Compound, Space group, Case, Theory, Remark, Result, measured
tetragonal LaOBr, #129, at 1 GPa, r2SCAN, -, lattice constant a 4.144 Å; lattice constant c 7.442 Å; density 6.103 g/cm³; mean distance to the nearest neighbour 2.692 Å; shortest distance from O to its first shell of neighbours 2.393 Å; longest distance from O to its first shell of neighbours 2.393 Å, "LaOBr (PbFCl type, P4/nmm) at ambient pressure: a = 4.145, c = 7.359 Å, density 6.11 g/cm³ (X-ray density from lattice constants, X-ray diffraction)"
rhombohedral In3Ga5P2As6, #160, -, r2SCAN, -, lattice constant a 4.084 Å; lattice constant c 80.46 Å; density 5.164 g/cm³; mean distance to the nearest neighbour 2.471 Å; shortest distance from In to its first shell of neighbours 2.555 Å; longest distance from In to its first shell of neighbours 2.638 Å, -
HfCu2In, Fm-3m, -, r2SCAN, -, lattice constant a 6.349 Å; density 10.91 g/cm³; mean distance to the nearest neighbour 2.749 Å, "a = 6.351 Å (single crystal, single-crystal X-ray diffraction)"
NaInCl4, I-4, -, r2SCAN, doubtful: two programs disagree under PBEsol, lattice constant a 7.413 Å; lattice constant c 7.313 Å, -
alpha-V2O5, -, -, rVV10, -, lattice constant a 3.564 Å; lattice constant b 11.74 Å; density 3.344 g/cm³; mean distance to the nearest neighbour 1.708 Å, "a = 11.512, b = 4.371, c = 3.564 Å (alpha, orthorhombic layered, Pmnm setting, X-ray diffraction, on the paper's own axes), density 3.4 g/cm³ (given as relative density)"
orthorhombic WO3, #60, at 12 GPa, HSE06, -, lattice constant a 7.083 Å; lattice constant b 7.407 Å; lattice constant c 7.199 Å; density 8.153 g/cm³; change in volume -14.48 %, "WO3 (rhombic, Pbcn) at ambient pressure: density 7.16 g/cm³"
CuIr3, Cmmm, -1.2% uniaxial strain along [100], PBEsol, -, lattice constant a 5.250 Å; lattice constant b 7.707 Å; lattice constant c 2.673 Å; density 19.66 g/cm³; mean distance to the nearest neighbour 2.625 Å; shortest distance from Cu to its first shell of neighbours 2.625 Å, -
trigonal InGa2N2As, #156, -, r2SCAN, -, lattice constant a 3.567 Å; lattice constant c 8.847 Å; density 6.083 g/cm³; mean distance to the nearest neighbour 2.041 Å; shortest distance from As to its first shell of neighbours 2.335 Å; longest distance from As to its first shell of neighbours 2.626 Å, -